Simulation summary

- HfZr3O8 in P-42m, +1% biaxial strain in the (001) plane: PBEsol mean atomic volume 11 Å³ per atom
- monoclinic YSc6AlN8 in Pm: LDA mean atomic volume 11 Å³ per atom
- tetragonal Hf2ZrNbO8 in P-4m2, +0.75% [110] uniaxial strain: r²SCAN mean atomic volume 11 Å³ per atom
- tetragonal Sc3InAl2N6 in P4mm, +1.6% biaxial (001) strain at constant perpendicular cell length: PBE E(ε) − E(0) 7.307 meV per atom, ⟨σ∥⟩ (tension positive) 6.409 GPa
- CuPt-ordered GaP0.5As0.5 in R3m, +3% [0001] uniaxial strain: HSE06@PBE calculated band gap Eg 1.2 eV; vs experimental value: unstrained GaP0.5As0.5 (alloy, F-43m): band gap = 2.0 eV (300 K)
- orthorhombic TiGeO4 in Cmmm, biaxially strained by +1% in the (100) plane: PW91 calculated band gap Eg 1.1 eV
- rhombohedral B2NP in R3m: PET-MAD-S 1.6 (machine-learned potential) C44 177.7 GPa
- KPb2PCl2 in P-6m2, at 4 GPa: PBEsol unit-cell parameter a 3.958 angstrom, unit-cell edge length c 11.33 angstrom, mass per unit volume 5.999 g cm⁻³, mean NN distance 2.901 angstrom, smallest first-neighbour distance of chlorine 2.960 angstrom, maximum first-shell Cl–neighbour separation r_max 3.100 angstrom